Computed values

Formula  Symmetry  Case  Method  Remark  Result  observed
WMoP2I2  P-6m2  -  PBE  -  average DOS within approximately ±0.2 eV of the Fermi level 0.700 states/eV per atom  -
cubic Be4TeO7  F-43m  at 12 GPa  PBE  -  ⟨ε∞⟩ 3.293; direction-averaged n(0) 1.815; double refraction (ne − no) 0.000  -
CuTi4AlSe8  F-43m  -  LDA  doubtful  cell volume per atom 20.2 Å³ per atom  -
wurtzite AlP  -  -  r²SCAN+D3(BJ)  -  θD from the mean sound velocity 557.5 K  AlP (F-43m): Debye temperature 687 K (300 K)
trigonal Cd2STe  P3m1  P3m1 order with 12% unlike pairs  PBE  doubtful: it includes the strain energy of another functional's geometry  total energy with respect to the P3m1 configuration with 25% unlike-atom pairs -1.003 meV atom⁻¹  -
SrEuTi2O6  Fm-3m  at 12 GPa  PBEsol  -  cell volume per atom 11.1 Å³ per atom  -
CuAu-ordered AlGaAs2  P-4m2  -3% biaxial strain in the (110) plane  PBE  -  strain along the (110) plane normal 2.624 %  -
monoclinic V2MnSr2O9  P21  -  r2SCAN  -  magnetic moment 0.21 μB per atom  -
cubic perovskite KNiF3  Pm-3m  +1.5% biaxial strain in the (001) plane  MACE-MPA-0 (machine-learned potential)  not the ground state; without LO-TO splitting  highest Γ-point phonon frequency 416 cm⁻¹  unstrained KNiF3 (Pm-3m): highest zone-centre phonon 447.5 cm⁻¹ (infrared reflectivity fit)
rock-salt SnSb  Fm-3m  +2% uniaxial strain along [111]  PBE  -  unit-cell edge length a 6.190 Å; crystallographic density Dx 6.737 g/cm^3; average nearest-neighbor distance 3.095 Å; d_min(Sn–first shell) 3.095 Å; maximum first-shell Sn–neighbour separation r_max 3.095 Å  unstrained SnSb (B1, Fm-3m): density 6.94 g/cm³; unstrained SnSb (NaCl type, Fm-3m): a = 6.13 Å
trigonal ZnMnO2  P3m1  -  PBEsol  -  average DOS within approximately ±0.2 eV of the Fermi level 0.113 states/eV per atom; degree of spin polarisation around EF 79.13 %; highest spin moment of any atom 4.333 μB  -
rhombohedral W2CSi  R-3m  at 1.5 GPa  PBE  -  average DOS within approximately ±0.2 eV of the Fermi level 0.548 states/eV per atom; mean Fermi velocity ⟨vF⟩ 5.022 10⁵ m/s  -
Be2Ru  P63/mmc  -  SCAN  -  average DOS within approximately ±0.4 eV of the Fermi level 0.588 states/eV per atom  -
beta′-AgZn  Pm-3m  -  PBEsol  -  bulk modulus 114 GPa  -
WMoS4  -  sheet  r2SCAN  -  IP 5.99 eV  -
monoclinic Ge4SSe2Te  Pm  -  vdW-DF-cx  -  calculated bandgap energy 0.55 eV  -
γ-Zn8Au5  I-43m  -  PET-OMat-S (machine-learned potential)  -  enthalpy of formation -0.18 eV atom⁻¹  -
monoclinic Nb3HfSi4  Pm  +2.4% uniaxial strain along [100]  PET-OMat-S (machine-learned potential)  -  cell volume per atom 16.1 Å³ per atom  -
monoclinic InSc4GaN6  C2/m  -  PET-OMAD-S (machine-learned potential)  without LO-TO splitting  highest Γ-point phonon frequency 621 cm⁻¹  -
monoclinic Ge3SSeTe  Cm  +2.4% uniaxial strain along [001]  PBEsol  -  calculated minimum direct band gap 0.171 eV  -
InAlP2  P3m1  on the lattice of InGaP2  PBE  -  orientationally averaged effective hole mass (harmonic average) 0.271 m₀  -
orthorhombic ZrSc2As2S2  Pmmm  -  PBEsol  -  enthalpy of formation -1.38 eV atom⁻¹  -
monoclinic AlGa4As5  Cm  -  PBE0@PBE  -  calculated bandgap energy 1.68 eV  Al0.2Ga0.8As (alloy, F-43m): band gap 1.76 eV (film, low temperature, -400 mV bias, photocurrent onset)
antifluorite PtK2Br6  -  -  PBE  doubtful  ⟨ε∞⟩ 3.903  -
Ru2CuAl  Pmn21  +3% biaxial strain in the (001) plane  PBEsol  -  cell volume per atom 13.5 Å³ per atom  -
tetragonal SnZrBa2O6  P4/mmm  -  LAK  doubtful  orientationally averaged effective hole mass (harmonic average) 1.273 m₀  -
hexagonal Co3CrC3  P63/mmc  -  PBE  -  magnetic moment 0.19 μB per atom  -
monoclinic Al2GaScN4  Pm  -  PBE  -  mean distance between the gallium site and the 4 closest atoms 1.963 Å  -
WSSe  -  atomically thin sheet, +1.5% uniaxial strain along a shortest lattice vector, other dimensions held  WC  -  calculated minimum direct band gap 1.777 eV  -
Ti7NbN8  C2/m  -  PET-OMAD-S (machine-learned potential)  -  G_VRH 156.6 GPa; VRH Young's modulus 395.4 GPa  -
TiTaMo4  P2/m  -0.75% biaxial strain in the (001) plane  LDA  -  calculated bandgap energy 0.00 eV  -
monoclinic SnMgGe2Sb4  Cm  +1.5% uniaxial strain along [010]  r2SCAN  -  unit-cell edge length a 11.48 Å; lattice parameter b 6.329 Å; cell length c 8.159 Å; crystallographic density Dx 5.996 g/cm^3; average nearest-neighbor distance 2.851 Å; d_min(Mg–first shell) 2.925 Å  -